Computed values

AlCo2Si2 (No. 164)
functional: PBEsol
bulk resistivity × MFP, c direction: 20.90 10⁻¹⁶ Ω m²

ZnCd2MgSSe3 (No. 6)
functional: HSE06
average Zn-site bond length (4 nearest neighbors): 2.482 angstrom

TiVCN (No. 166)
functional: SevenNet-l3i5 (machine-learned potential)
enthalpy of formation: -1.04 eV per atom

IrLi2Sb (No. 216)
functional: WC
enthalpy of formation: -0.42 eV per atom

SnPb3Se4 (No. 166), -1% equibiaxial strain in (0001)
functional: LDA
minimum optical phonon frequency ω_min at the Γ point (imaginary modes negative): 26.75 cm^-1

InScAg2S4 (No. 82)
functional: PBEsol
static εr: 10.2

GeSi2 (No. 156), uniaxial [0001] strain of +2.4%
functional: r2SCAN
calculated lowest direct band-gap energy E_dir: 1.594 eV

GaB2Sb3 (No. 156)
functional: LDA
remark: doubtful: it includes the strain energy of another functional's geometry
enthalpy of formation: 0.35 eV per atom

rhombohedral GeTe
functional: mBEEF
calculated VBM–CBM gap: 0.42 eV
experimental value: optical gap = 0.5 eV

AuCaSrBa2 (No. 123)
functional: PET-OMat-S (machine-learned potential)
bulk modulus B0: 17 GPa

In3AlGa2P5Bi (No. 8)
functional: r2SCAN
remark: doubtful: the gap is so narrow that the bands may be inverted
direction-averaged hole mass mh (harmonic mean): 0.092 m_e

In3NAs2 (No. 156), -1% equibiaxial strain in (10-10)
functional: MS0
N(E) within ~0.2 eV of EF: 0.105 states/eV per atom
energy relative to the unstrained structure: 1.910 meV per atom
mean biaxial stress (tension positive): -1.130 GPa

Tl2ZrBr6 (C2/m)
functional: r2SCAN
enthalpy of formation: -1.51 eV per atom

Al3Hg3Sb3SO2 (No. 8)
functional: PBEsol
electron effective mass m*: 0.21 m_e

NiCo4 (No. 71), -1.2% equibiaxial strain in (100)
functional: r2SCAN
volume: 10.6 Å3/atom

BrCl (No. 8)
functional: rVV10
calculated VBM–CBM gap: 1.90 eV

ScNaRb2Cl6 (No. 225), using the Rb2NaAlCl6 cell parameters
functional: GW (G0W0 from HSE06)
strong optical absorption onset E_onset at 10 μm⁻¹: 8.090 eV
reflectivity R(λ = 589 nm): 5.559 %
n(589 nm): 1.617
extinction coefficient at 589 nm: 0.000
n(193 nm): 1.787
extinction coefficient at 193 nm: 0.000

Tl2ThSnS4 (P2/m)
functional: HSE06
calculated VBM–CBM gap: 1.43 eV

Zn2HgMgTe4 (No. 156)
functional: r2SCAN
remark: without LO-TO splitting
maximum zone-center phonon frequency (no LO-TO splitting): 273 cm^-1

RhLiAgNaH6 (No. 156)
functional: PBEsol
bulk modulus B0: 19 GPa

AlTe (No. 160)
functional: rev-vdW-DF2
calculated VBM–CBM gap: 0.81 eV

SnAg2MgS4 (No. 82)
functional: PBEsol
remark: without LO-TO splitting
maximum zone-center phonon frequency (no LO-TO splitting): 342 cm^-1

zircon-type ZrSiO4, -1% equibiaxial strain in (110)
functional: r2SCAN-L
volume: 10.9 Å3/atom
experimental value: unstrained ZrSiO4 (I41/amd): volume = 10.90 Å³/atom (diffraction)

W4Si3Ge5 (Imm2)
functional: PBEsol
enthalpy of formation: -0.17 eV per atom